Calculated properties

With DFT-HSE06, we obtain for the (010) surface of Ga3Al2P3S3 (Pmm2) (ending in GaP over GaP and GaP, from the bulk band edges) a CBM depth below vacuum of 3.17 eV.

With r2SCAN+rVV10, we obtain for the HgAg2GeTe4 (112) surface (I-4) (top layer Te, then Ag2HgGe, from the bulk band edges) a CBM depth below vacuum of 5.66 eV.

With DFT-HSE06, we obtain for the BiCoO5As (010) surface (P-1) (top layer a half-occupied layer of O, then Co, from the bulk band edges) a CBM depth below vacuum of 3.19 eV.

With DFT-r2SCAN, we obtain for the (110) surface of Cs3NaPb4 (Cmcm) (ending in 2 Cs over Pb, from the bulk band edges) a CBM depth below vacuum of 1.47 eV.

Calculations on the wurtzite zinc telluride (21-30) surface (P63mc) (top layer ZnTe, then ZnTe, from the bulk band edges) with DFT-HSE06 yield a CBM depth below vacuum of 3.21 eV. In experiments on ZnTe (F-43m), the electron affinity is 3.53 eV.

Calculations on the Al6Sr2O11 (001) surface (Pnnm) (top layer 2 O (out of AlO4), then Al2O2, from the bulk band edges) with DFT-HSE06 yield a CBM depth below vacuum of 1.72 eV.

With DFT-HSE06, we obtain for the (10-12) surface of VS (P63/mmc) (ending in S over 2 V, from the bulk band edges) a CBM depth below vacuum of 2.26 eV.

With r2SCAN+rVV10, we obtain for the Ca2Sb2S5 (10-1) surface (P21/c) (top layer Sb2S, then S, from the bulk band edges) a CBM depth below vacuum of 3.78 eV.

Calculations on the Ag3In2P3O12 (100) surface (C2/c) (top layer O, then O and Ag3P, from the bulk band edges) with DFT-r2SCAN yield a CBM depth below vacuum of 4.41 eV.

With DFT-r2SCAN, we obtain for the beta-barium fluorozirconate (111) surface (top layer F (out of BaF2), then F, BaF (out of BaF2) and Zr, from the bulk band edges) a CBM depth below vacuum of 1.93 eV.

Calculations on the (110) surface of ZnBeSi2N4 (I-4) (ending in ZnSiN2 over N, from the bulk band edges) with DFT-HSE06 yield a CBM depth below vacuum of 1.94 eV.

With r2SCAN+rVV10, we obtain for the alpha-selenious anhydride (110) surface (top layer a half-occupied layer of O, then a half-occupied layer of Se, a half-occupied layer of O, a half-occupied layer of Se, 2 O, a half-occupied layer of O and Se, from the bulk band edges) a CBM depth below vacuum of 4.46 eV.

Calculations on the (10-1) surface of Bi2(SeO3)3 (P21/c) (ending in O over O and 2 Se, from the bulk band edges) with DFT-r2SCAN yield a CBM depth below vacuum of 2.77 eV.

With DFT-HSE06, we obtain for the sodium trihydrogen selenite (001) surface (P21/c) (top layer O, then HSe, from the bulk band edges) a CBM depth below vacuum of 1.40 eV.

With DFT-r2SCAN, we obtain for the scheelite-type zirconium(IV) silicate (001) surface (top layer 2 O, then ZrSi, from the bulk band edges) a CBM depth below vacuum of 3.17 eV.

Calculations on the (10-11) surface of KPO2NH (R-3) (ending in O over KO, from the bulk band edges) with DFT-r2SCAN yield a CBM depth below vacuum of 0.75 eV.

With DFT-HSE06, we obtain for the NASICON CuTi2P3O12 (01-12) surface (top layer a half-occupied layer of Cu, then O, from the bulk band edges) a CBM depth below vacuum of 5.05 eV.

Calculations on the (210) surface of MnSb2O4 (P42/mbc) (ending in SbO2 over SbO2, O, Sb (out of SbO), O, Mn2Sb2, O, O, O (out of SbO), O, 2 O (out of SbO2), Sb (out of SbO2) and 2 Mn, from the bulk band edges) with DFT-HSE06 yield a CBM depth below vacuum of 3.71 eV.

With DFT-HSE06, we obtain for the zincblende magnesium selenide (100) surface (top layer a half-occupied layer of Mg, then Se, from the bulk band edges) a CBM depth below vacuum of 2.52 eV.

With DFT-HSE06, we obtain for the ZnMgLa2S5 (010) surface (Cmc21) (top layer S, then Mg, from the bulk band edges) a CBM depth below vacuum of 4.09 eV.

With DFT-r2SCAN, we obtain for the (100) surface of PbAl2O4 (Ama2) (ending in AlO over O, from the bulk band edges) a CBM depth below vacuum of 2.74 eV.

With DFT-r2SCAN, we obtain for the MoSmO4F (001) surface (P21/c) (top layer O, then F (out of OF), O (out of OF) and Mo, from the bulk band edges) (remark: 4f levels left out) a CBM depth below vacuum of 4.66 eV.

Calculations on the skutterudite iridium triphosphide (310) surface (top layer a half-occupied layer of Ir, then P, from the bulk band edges) with DFT-HSE06 yield a CBM depth below vacuum of 3.47 eV.

Calculations on the dipotassium hexachlororuthenate (100) surface (C2/m) (top layer Cl, then K, from the bulk band edges) with r2SCAN+rVV10 yield a CBM depth below vacuum of 5.43 eV.